{"formula": "Ba3Ru2O7", "sg": "I4/mmm", "case": "+2% uniaxial strain along [001]", "xc": "GGA-PBEsol", "volume [Å³/atom]": 14.0}
{"formula": "ZnCd2Te3", "sg": "P3m1", "case": "-2.4% equibiaxial strain in (0001)", "xc": "PET-OMat-S (machine-learned potential)", "volume [Å³/atom]": 33.0}
{"formula": "LaTaO4", "sg": "Cmmm", "xc": "MACE-MPA-0 (machine-learned potential)", "volume [Å³/atom]": 15.0, "lab value": "LaTaO4 (Cmc21): volume = 13.70 Å³/atom (diffraction)"}
{"formula": "W5Mo3N8", "sg": "C2/m", "case": "uniaxial [001] strain of -1.2%", "xc": "GGA-PBE", "volume [Å³/atom]": 10.1}